## CoMn [Pm$\bar{3}$m, cubic]
MS1 results
cell volume per atom: 11 A^3/atom

## Sr3Ca3As4P2 [P-62m]
DFT (r2SCAN) results
cell volume per atom: 28 A^3/atom

## SiTa$_{2}$ [I4/mcm, tetragonal]
DFT (PBEsol) results
cell volume per atom: 16 A^3/atom

## Cd$_{5}$Hg$_{3}$Se$_{6}$Te$_{2}$ [R3m, rhombohedral]
Stillinger-Weber (force field) results
cell volume per atom: 29 A^3/atom

## C$_{6}$H$_{9}$N$_{5}$Pd [P$\bar{1}$, triclinic]
HSE06+D3(BJ) results
cell volume per atom: 10 A^3/atom
experimental value: volume 10.02 Å³/atom (150 K, diffraction)

## HfZr6N7 [R-3m], at 9 GPa
DFT (PBEsol) results
cell volume per atom: 11 A^3/atom

## L12 Co$_{3}$Pt
DFT (LDA) results
cell volume per atom: 11 A^3/atom

## GeSi$_{10}$Sn [P3m1, trigonal]
DFT (PBEsol) results
cell volume per atom: 21 A^3/atom

## Fe$_{6}$Ge$_{6}$U [P6/mmm, hexagonal]
DFT (PBEsol) results
cell volume per atom: 13 A^3/atom

## CN$_{2}$OSe$_{2}$ [P2$_{1}$2$_{1}$2$_{1}$, orthorhombic], under 2 GPa
PET-OMat-S+D3(BJ) (machine-learned potential) results
cell volume per atom: 16 A^3/atom

## SeTeZn$_{2}$ [P$\bar{4}$m2, tetragonal]
DFT (r2SCAN) results
cell volume per atom: 26 A^3/atom

## MoPd$_{3}$Si$_{5}$ [P3m1, trigonal]
r²SCAN+rVV10 results
cell volume per atom: 16 A^3/atom